First-principles data

DFT (r2SCAN) gives tetragonal Pb2MoWO8 in No. 82 a B0 of 76 GPa.
SevenNet-0 (machine-learned potential) gives rhombohedral Sn3Si5 in No. 146 a B0 of 48 GPa.
PET-MAD-S 1.6 (machine-learned potential) gives cubic V4ON3 in No. 221 a B0 of 284 GPa.
MACE-MPA-0 (machine-learned potential) predicts that monoclinic Hg3Mg3Se4S2 in No. 8 has a B0 of 46 GPa.
EAM (force field) predicts that B2 CoFe in Pm-3m has a B0 of 188 GPa. In experiments on CoFe (Pm-3m), the bulk modulus is 188 GPa (300 K).
SevenNet-0 (machine-learned potential) predicts that FeIn2O4 in Fd-3m has a B0 of 127 GPa.
PET-OMat-S (machine-learned potential) predicts that hexagonal CsNiCl3 in No. 194 has a B0 of 16 GPa. In the lab, it shows a bulk modulus of 22 GPa (295 K, from ultrasonic elastic constants).
MACE-MPA-0 (machine-learned potential) predicts that trigonal Zr3ScInGa in No. 156 has a B0 of 93 GPa.
DFT-PBE predicts that rhombohedral Ba4HgCdSn2 in No. 166 has a B0 of 25 GPa.
MACE-MPA-0 (machine-learned potential) gives monoclinic Al3GaPAs2Sb in No. 8 a B0 of 71 GPa.
DFT-PBEsol gives Li3AlGa2O6 in C2/m a B0 of 138 GPa.
GFN1-xTB (tight binding) gives In3AsP2 in Cmc21 a B0 of 63 GPa.
DFT-PBE gives InSb-I a B0 of 37 GPa. In experiments on it, the bulk modulus is 47 GPa (zincblende).
PET-MAD-S 1.6 (machine-learned potential) gives orthorhombic Na2AgSb in No. 63 a B0 of 24 GPa.
PET-OMAD-S (machine-learned potential) gives monoclinic AlIn5P3As3 in No. 8 a B0 of 61 GPa.
PET-OMat-S (machine-learned potential) gives Cd9ZnHg2S12 in Cm a B0 of 53 GPa.